First-principles data

According to DFT-PBEsol, ScLiS2 (space group R-3m) has an E_form of -1.6 eV per atom.
At the HSE12 level, Ga2Al3CoNb3 (space group P-62m) (remark: doubtful: the cell isn't fully relaxed) shows a calculated VBM–CBM gap of 0.0 eV.
At the GFN1-xTB (tight binding) level, Pb4SSe2Te (space group R3m) (under biaxial strain of -1.5% in the (11-20) plane) shows a ΔE vs. the undeformed cell of 5.980 meV/atom and a mean in-plane stress (negative in compression) of -2.580 GPa.
According to DFT-HSE06, MoW2Ta2 (space group I4mm) (+2% axial strain in the [100] direction) has an average volume per atom of 17 Å3/atom.
At the HISS level, Al3BP4 (space group Amm2) shows a calculated VBM–CBM gap of 2.0 eV.
According to GFN1-xTB (tight binding), Sn4SiGe5 (space group Imm2) (-1% biaxial strain in the (010) plane) has an average volume per atom of 27 Å3/atom.
At the DFT-r2SCAN level, 33R-SiC (space group R3m) (+3% biaxial strain in the (0001) plane, other dimensions held) (remark: without LO-TO splitting) shows an ω_max(Γ) of 932 1/cm. In the lab, unstrained SiC (3C (zinc blende), F-43m) shows a highest zone-centre phonon of 797.5 cm⁻¹ (292 K, FTIR reflectance).
According to PBEsol+D3, BiSr4Te2Br (space group I4/mmm) has a calculated VBM–CBM gap of 1.1 eV.